Within B3LYP, Na3As-type Na₃Sb (lattice parameters and atomic positions from r2SCAN+rVV10) is found to have a computed Eg (direct) of 1.49 eV. Experiment gives it a band gap of 1.1 eV (hexagonal, Na3As type, n-type). Within revTPSS, diamond cubic Si (Fd-3m) (remark: without LO-TO splitting) is found to have a maximum zone-center phonon frequency (no LO-TO splitting) of 513 cm⁻¹. Measurements on it find a highest zone-centre phonon of 521 cm⁻¹ (at room temperature, by Raman spectroscopy). Within LC-ωPBE, cotunnite-type Br₂Pb (lattice parameters and atomic positions from r2SCAN+rVV10) is found to have a computed E_gap of 8.75 eV. Measurements on it find a band gap of 4.23 eV (from exciton spectrum). NaCl-type BaTe was studied in r2SCAN+D3, where its cell parameter a equals 7.020 Å. In the lab, BaTe (Fm-3m) shows a = 6.99 Å (rock-salt, 298 K).